DFT results

r²SCAN + SOC predicts that CaReN3 [#15] has a spin splitting of the valence band of 0.00 meV, a valence-band spin-splitting coefficient α of 0.00 eV Å, a conduction-band spin splitting of 0.00 meV and a k-linear conduction-band spin-splitting coefficient of 0.00 eV Å.
r²SCAN+U predicts that Sr2Mn2CmO7 [#139] has a calculated Eg (with SOC) of 0.00 eV.
r²SCAN gives HfZr2Co4As4 [#6] an average volume of hafnium atoms by Bader partitioning of 13.8 Å³, an average volume of zirconium atoms by Bader partitioning of 13.6 Å³, an average volume of cobalt atoms by Bader partitioning of 13.0 Å³ and an average volume of arsenic atoms by Bader partitioning of 20.5 Å³.
r²SCAN+rVV10 gives Ta2NiSe4S2 [C2/m] a G of 23.1 GPa, a modulus of elasticity of 59.1 GPa, a Poisson ratio (ν) of 0.28, a density of 7.14 g/cm3, a bulk modulus of 34.0 GPa and a Ranganathan–Ostoja-Starzewski anisotropy index of 4.8.
r²SCAN+rVV10 predicts that CsNaPdAs2 [Cmcm] has a cell volume per atom of 26.6 Å^3/atom.
r²SCAN+rVV10 gives CsRbSiTeS2 [#12] a modulus of the rubidium nuclear quadrupole coupling e²Qq/h of 12.6 MHz, a Rb NQR frequency ν_NQR (highest line) of 6.75 MHz, a main component Vzz of the EFG tensor at Si of -3.27 ×10²¹ V/m², an EFG asymmetry parameter η at the Si site of 0.77, a main component Vzz of the EFG tensor at Te of 52.6 ×10²¹ V/m² and an EFG asymmetry parameter η at the Te site of 0.10.
r²SCAN gives CsLiMo3O10 [#62] a number of electrons in occupied 5p states per Cs atom of 6.0, a band center ε_5p − E_VBM of occupied Cs states of -5.43 eV, a number of electrons in occupied 4d states per Mo atom of 3.4, a band center ε_4d − E_VBM of occupied Mo states of -3.76 eV, a number of electrons in occupied 2p states per O atom of 4.8 and a band center ε_2p − E_VBM of occupied O states of -2.10 eV.
r²SCAN predicts that Ca2VIr3 [#194] has a number of electrons in occupied 3d states per V atom of 3.9, an occupied V 3d band centre relative to EF of -2.15 eV, a number of electrons in occupied 5d states per Ir atom of 8.2 and an occupied Ir 5d band centre relative to EF of -2.74 eV.
r²SCAN predicts that PdCu2Ga8 [C2/m] has a main component Vzz of the EFG tensor at Pd of 1.23 ×10²¹ V/m², an EFG asymmetry parameter η at the Pd site of 0.17, a modulus of the palladium nuclear quadrupole coupling e²Qq/h of 19.6 MHz, a Pd NQR frequency ν_NQR (highest line) of 5.85 MHz, a main component Vzz of the EFG tensor at Cu of 1.01 ×10²¹ V/m² and an EFG asymmetry parameter η at the Cu site of 0.75.
HSE06 gives Ba2AgIrO6 [#225] a calculated bandgap energy of 0.00 eV.
r²SCAN gives La2Mn12GaGe11 [#8] a DOS(EF) of 0.35 per eV per atom.
r²SCAN predicts that KAuF4 [#140] has a hole effective mass mh* in the (001) plane of 4.8 m_e and a hole effective mass along the c axis of 7.6 m_e.
r²SCAN predicts that Zr2NbZn6 [#191] has a plasma frequency of 3.37 eV, a √⟨v_F²⟩ of 3.13 ×10⁵ m/s, a ρλ of 14.7 ×10⁻¹⁶ Ω m², a lowest Drude plasma frequency of 2.91 eV, a maximum plasma frequency of 4.14 eV and a figure of merit ρλ along the optimal transport axis of 9.89 ×10⁻¹⁶ Ω m².
r²SCAN predicts that Ba3Zn4Al4 [#217] has an unscreened Drude plasma energy of 3.71 eV, a lowest plasmon energy of 10.62 eV, a solar-weighted absorptance of an optically thick sample of 40 %, a T_lum (film thickness 10 nm) of 24 % and a mean ε2 over 800–2500 nm (interband only, no Drude term) of 38.
r²SCAN predicts that CsScGeS3 [#11] has an Eg (r2SCAN, no SOC) of 1.43 eV.
r²SCAN predicts that GaV4S8 [#216] has a local magnetic moment on V of 1.15 Bohr magnetons. In experiments on GaV4S8 (R3m), the ordered moment is 0.3 μB (for V, the larger of two sites' moments, at 1.5 K, by neutron diffraction, on a powder).